Q: What does RS-DDH give for a neutral Xe interstitial defect (Xe_i) in Li2Cu2TeO6 [C2/m] (33-atom cell)?
A: The calculated largest Eg near the Fermi energy is 2.369 eV, the calculated gap between the highest occupied and lowest unoccupied levels is 2.369 eV, the net magnetic moment of the simulation cell (spin only) is 0.000 μB and the maximum atom-resolved spin moment is 0.702 μB.

Measurements on undoped Cu2ZnGeS4 (I-4) find a band gap of 2.11 eV (10 K, optical transmission).
Task: estimate the HSE06 result for Zn-site Au (Au_Zn) in kesterite Cu2ZnGeS4 [I-4] (1 in 4).
Answer: calculated largest Eg near the Fermi energy 1.577 eV and calculated gap between the highest occupied and lowest unoccupied levels 0.000 eV

Task: estimate the r²SCAN result for a neutral C-on-I antisite (C_I) in Y2CI2 [R-3m] (35-atom cell).
Answer: calculated largest Eg near the Fermi energy 0.460 eV and calculated gap between the highest occupied and lowest unoccupied levels 0.000 eV

Task: estimate the rVV10 result for Si-site Bi (Bi_Si) in pyrite-type SiN2 (1 in 16).
Answer: calculated largest Eg near the Fermi energy 2.022 eV and calculated gap between the highest occupied and lowest unoccupied levels 0.000 eV

Q: What does HSE06 give for Br substituting for Cl in Na2H4BO4Cl [P4/nmm] (1 in 4)?
A: The calculated largest Eg near the Fermi energy is 6.649 eV and the calculated gap between the highest occupied and lowest unoccupied levels is 6.649 eV.

Q: What does HISS give for Na substituting for Li in Cs2LiPO4 [Cmc21] (1 in 4)?
A: The calculated largest Eg near the Fermi energy is 6.819 eV and the calculated gap between the highest occupied and lowest unoccupied levels is 6.819 eV.

Task: estimate the LDA result for S-site Se (Se_S) (next to 3 Mg and 1 Zn) in Mg2Zn3S5 [Imm2] (1 in 15).
Answer: calculated largest Eg near the Fermi energy 2.246 eV and calculated gap between the highest occupied and lowest unoccupied levels 2.246 eV

Task: estimate the BEEF-vdW result for a neutral Ca monovacancy (V_Ca) in CaP2N4 [Cc] (28-atom cell).
Answer: calculated largest Eg near the Fermi energy 3.713 eV and calculated gap between the highest occupied and lowest unoccupied levels 0.000 eV

Q: What does PBEsol give for S substituting for O (site 3 of 4) in TiVO4 [P-1] (1 in 24)?
A: The calculated largest Eg near the Fermi energy is 1.268 eV and the calculated gap between the highest occupied and lowest unoccupied levels is 0.075 eV.

Task: estimate the B3LYP result for WCl2Br2 [Immm] (remark: doubtful).
Answer: calculated largest Eg near the Fermi energy 1.341 eV

Task: estimate the r²SCAN+D3(BJ)-ATM result for Mg-site Ga (Ga_Mg) (site 3 of 3) in Mg4STe3 [Pmn21] (1 in 16).
Answer: calculated largest Eg near the Fermi energy 1.609 eV and calculated gap between the highest occupied and lowest unoccupied levels 0.212 eV

Experiment gives undoped CaMoO4 (I41/a) a band gap of 4.76 eV (single crystal, optical absorption edge).
Q: What does HSE06 give for Ca-site Lu (Lu_Ca) (site 1 of 2) in CaMoO4 [C2/m] (1 in 4)?
A: The calculated largest Eg near the Fermi energy is 3.438 eV, the calculated gap between the highest occupied and lowest unoccupied levels is 1.147 eV, the net magnetic moment of the simulation cell (spin only) is 1 μB and the maximum atom-resolved spin moment is 0.460 μB.

Q: What does HSE06 give for BaZn2O3 [Immm]?
A: The calculated largest Eg near the Fermi energy is 3.145 eV and the calculated gap between the highest occupied and lowest unoccupied levels is 3.145 eV.

Measurements on BeO (P63mc) find a band gap of 10.6 eV.
Task: estimate the LDA result for wurtzite BeO [P63mc].
Answer: calculated largest Eg near the Fermi energy 7.694 eV and calculated gap between the highest occupied and lowest unoccupied levels 7.694 eV

Q: What does PBEsol give for LiCaCl3 [R3c]?
A: The calculated largest Eg near the Fermi energy is 5.785 eV and the calculated gap between the highest occupied and lowest unoccupied levels is 5.785 eV.

Task: estimate the SCAN+rVV10 result for Ga4Al4ON7 [R3m] (middle pair).
Answer: calculated largest Eg near the Fermi energy 2.230 eV and calculated gap between the highest occupied and lowest unoccupied levels 0.000 eV

Task: estimate the HSE06 result for Sr-site Y (Y_Sr) in SrPt4P6 [C2/c] (1 in 4).
Answer: calculated largest Eg near the Fermi energy 0.599 eV and calculated gap between the highest occupied and lowest unoccupied levels 0.000 eV

Q: What does HSE06 give for Al-site Ti (Ti_Al) in CuZn2AlS4 [I-42m] (1 in 5)?
A: The calculated largest Eg near the Fermi energy is 2.378 eV, the calculated gap between the highest occupied and lowest unoccupied levels is 2.378 eV, the net magnetic moment of the simulation cell (spin only) is 1 μB and the maximum atom-resolved spin moment is 0.840 μB.

Task: estimate the HSE06 result for Na2ScCrSe4 [P2/m].
Answer: calculated largest Eg near the Fermi energy 1.272 eV, calculated gap between the highest occupied and lowest unoccupied levels 1.272 eV and maximum atom-resolved spin moment 3.191 μB

Q: What does HSE06 give for a neutral Pb-on-Te antisite (Pb_Te) (site 3 of 3) in Pb3Zn2S2Te3 [Cm] (30-atom cell)?
A: The calculated largest Eg near the Fermi energy is 0.773 eV and the calculated gap between the highest occupied and lowest unoccupied levels is 0.773 eV.

Task: estimate the HSE06 result for Se-site As (As_Se) in HgGa2S2Se2 [C2] (25% As).
Answer: calculated largest Eg near the Fermi energy 1.306 eV and calculated gap between the highest occupied and lowest unoccupied levels 0.000 eV

When undoped AgAlS2 (chalcopyrite, I-42d) is measured, the band gap is 3.13 eV.
Q: What does r²SCAN give for Al-site Hg (Hg_Al) in AgAlS2 [P3m1] (1 in 9)?
A: The calculated largest Eg near the Fermi energy is 1.773 eV and the calculated gap between the highest occupied and lowest unoccupied levels is 0.000 eV.

Task: estimate the HSE06 result for a neutral S monovacancy (V_S) (next to 3 Mn) in Mn2SnS6 [C2/m] (27-atom cell).
Answer: calculated largest Eg near the Fermi energy 0.511 eV, calculated gap between the highest occupied and lowest unoccupied levels 0.000 eV, net magnetic moment of the simulation cell (spin only) 20 μB and maximum atom-resolved spin moment 3.913 μB

Q: What does HISS give for H2MnPCO6 [C2/m]?
A: The calculated largest Eg near the Fermi energy is 5.361 eV, the calculated gap between the highest occupied and lowest unoccupied levels is 5.361 eV and the maximum atom-resolved spin moment is 4.488 μB.

Q: What does PBEsol give for Bi-site As (As_Bi) in Ca4BiTe2Br [I4/mmm] (1 in 5)?
A: The calculated largest Eg near the Fermi energy is 0.958 eV and the calculated gap between the highest occupied and lowest unoccupied levels is 0.958 eV.

Measurements on undoped AgGaSe2 (I-42d) find a band gap of 1.83 eV (direct).
Q: What does SCAN+rVV10 give for Ge substituting for Se in chalcopyrite AgGaSe2 [I-42d] (1 in 16)?
A: The calculated largest Eg near the Fermi energy is 0.372 eV and the calculated gap between the highest occupied and lowest unoccupied levels is 0.372 eV.

As measured, undoped ZrO2 (P21/c) has a band gap of 5.5 eV.
Q: What does TM give for Zr-site Sr (Sr_Zr) in monoclinic ZrO2 (1 in 8) (remark: doubtful: the moment doesn't fit the electron count, so bands are partly filled on this k-mesh)?
A: The calculated largest Eg near the Fermi energy is 3.561 eV and the calculated gap between the highest occupied and lowest unoccupied levels is 0.000 eV.

As measured, undoped MgSiN2 (wurtzite-type superstructure, orthorhombic, Pna21) has a band gap of 5.6 eV (powder, X-ray absorption and emission spectroscopy).
Task: estimate the r²SCAN result for Sb substituting for Mg in orthorhombic MgSiN2 [Pna21] (6.25% Sb) (remark: doubtful: the cell isn't fully relaxed).
Answer: calculated largest Eg near the Fermi energy 1.185 eV and calculated gap between the highest occupied and lowest unoccupied levels 1.046 eV

Experiment gives undoped Zn2TiO4 (cubic inverse spinel, Fd-3m) an optical gap of 3.56 eV (direct Tauc plot, phase assigned within multiphase powder, diffuse reflectance Tauc plot).
Task: estimate the DSH result for Ti-site vanadium in Zn2TiO4 [P4322] (1 in 4) (remark: doubtful).
Answer: calculated largest Eg near the Fermi energy 4.906 eV

Q: What does HSE06 give for Sn-site Ag (Ag_Sn) in SnGeBi2Se5 [Cm] (1 in 4) (remark: doubtful: the k-mesh, or the interpolation on it, may be too coarse)?
A: The calculated largest Eg near the Fermi energy is 0.623 eV.

Task: estimate the TM result for ZrSn4S4Se6 [P3m1].
Answer: calculated largest Eg near the Fermi energy 0.631 eV and calculated gap between the highest occupied and lowest unoccupied levels 0.631 eV

Task: estimate the rVV10 result for Ge-site P (P_Ge) in La2GeI2 [R-3m] (1 in 7).
Answer: calculated largest Eg near the Fermi energy 0.329 eV and calculated gap between the highest occupied and lowest unoccupied levels 0.000 eV